DFT results

LaLiGe$_2$ (Pnma) by r2SCAN -> unit cell dimension a 7.908 Å, b-axis lattice constant 4.014 Å, lattice parameter c 10.91 Å [expt.: a = 7.841, b = 4.006, c = 10.876 Å (200 K, diffraction, on the paper's own axes)]
AlAu (Pnma), (100)-oriented surface, film thickness 6.2 Å by rVV10 -> computed band-gap energy 0.0 eV [expt.: bulk AlAu (phase not stated): band gap = 0 eV (metallic, no gap)]